First-principles data

Crystal & Symmetry & System & Theory & Remark & Result & experiment \\
\hline
ZrTi2O & Cmmm, #65 & - & r²SCAN+rVV10 & - & mean atomic volume 14.7 Å³ per atom & - \\
Be2SnGeP4 & I-42m, #121 & - & HSE06 & - & theoretical E_gap 1.13 eV & - \\
CaCd2(O2)3 & Pbca, #61 & - & r²SCAN0 & without LO-TO splitting & highest Γ-point phonon frequency 973 1/cm & - \\
GeSi2H4 & P2_1/c, #14 & - & r²SCAN & - & formation energy per atom 0.03 eV per atom & - \\
MnGe(BO3)2 & R-3 & - & Slack's formula on r²SCAN+U's elastic constants & - & κ_lat at room temperature from Slack's equation 13.0 W/mK & - \\
orthorhombic SiS2 & - & - & HSE06+D3 & - & mean atomic volume 23.2 Å³ per atom & volume 24.96 Å³/atom (diffraction) \\
hcp Au & P63/mmc & - & r²SCAN, harmonic & - & r2SCAN-calculated lowest optical vibrational frequency at Γ (minus sign for imaginary modes) 34 1/cm; r2SCAN wavenumber of the highest optical mode at Γ excluding the non-analytical term 134 1/cm; lowest wavenumber of the cell-doubling phonons calculated with r2SCAN (negative if imaginary) 26 1/cm; largest-magnitude imaginary frequency in the r2SCAN phonon spectrum (shown as negative, 0 if none) 0 1/cm; maximum phonon energy ħω_max (r²SCAN) 141 1/cm; mean vibrational frequency from the r²SCAN functional 81 1/cm & - \\
RhVO4 & I41md & - & r²SCAN & - & formation energy per atom -1.85 eV per atom & - \\
Mg4HgS5 & R3m, #160 & - & HSE06 & - & formation energy per atom -1.30 eV per atom & - \\
Li2CuTiO4 & C2/m, #12 & - & r²SCAN+U & - & shear elastic modulus 49 GPa; modulus of elasticity in tension 120 GPa & - \\
GaCr(BO3)2 & R-3, #148 & - & r²SCAN+U & - & shear elastic modulus 122 GPa; modulus of elasticity in tension 308 GPa & - \\
ZrCuSiAs-type LaZnAsO & - & temperature: 300, mass of: La, mass: 227.0 & Boltzmann equation in the hybrid HSE06, with La's mass set to 227 & - & direction-averaged lattice thermal conductivity κ_lat at room temperature from the HSE06 phonon BTE with one element's atomic mass altered 6.04 W/mK; maximum directional κ_lat at room temperature from the phonon BTE with HSE06 force constants and an artificial mass for one element 7.92 W/mK; smallest principal value of the HSE06 BTE lattice thermal conductivity tensor at room temperature with the mass of one element artificially altered 2.29 W/mK; ratio of maximum to minimum directional lattice thermal conductivity at room temperature from the Boltzmann transport equation with HSE06 and a modified atomic mass for one element 3.46; isotopically pure κ_lat at room temperature (orientational average, phonon BTE, HSE06, mass substitution on one element) 6.09 W/mK; mean relative phonon linewidth at room temperature (BTE, HSE06, one element's mass changed) 1.69 % & - \\
Cr9O14 & R32, #155 & - & r²SCAN+U & - & formation energy per atom -2.30 eV per atom & - \\
BeGaAlTiO6 & Cm & - & PBEsol & - & formation energy per atom -2.69 eV per atom & - \\
Ca2Y2TeSe3 & I4/mmm & - & r²SCAN & - & bulk modulus 63 GPa & - \\
AuSbTe & P-1, #2 & - & r²SCAN+rVV10 & - & magnetic moment per atom 0.00 μB per atom & - \\